Calculations on Bi8TeSe3S2 in Pm with rev-vdW-DF2 yield a formation energy of -0.28 eV per atom.
With DFT (PBEsol), we obtain for RhZnBi4 in P4/mmm a volume of 26.0 Å³ per atom.
Calculations on S at the Si position (site 2 of 2) in B3Si in Imma (1 out of 8) with B3PW91 yield a calculated widest gap near the Fermi level of 1.656 eV and a calculated gap between filled and empty levels of 1.656 eV. When undoped B3Si (Imma) is measured, the band gap is 2.0 eV (diffuse reflectance).
With hybrid DFT (HSE06), we obtain for Na at the Ca position in SrCaGe in F-43m (1 out of 8) (remark: doubtful) a calculated widest gap near the Fermi level of 0.627 eV and a net spin moment of the cell of 1 μB.
Calculations on the (100) face of Rb2GeClBr3 in Immm (10.3 Å thick film) with DFT (r2SCAN) yield a surface energy of 0.14 J/m².
With HSE12s, we obtain for CaRu2Ga3 in Cmcm a density of states within about 0.4 eV of the Fermi level of 0.392 states/eV per atom.
With DFT (PBEsol), we obtain for Cu2CdSnBi2 in P-4m2 a bulk modulus of 71 GPa.
Calculations on the (100) face of AgSbS in Pnma (18.5 Å thick film) with mBEEF yield an electron affinity of 4.42 eV.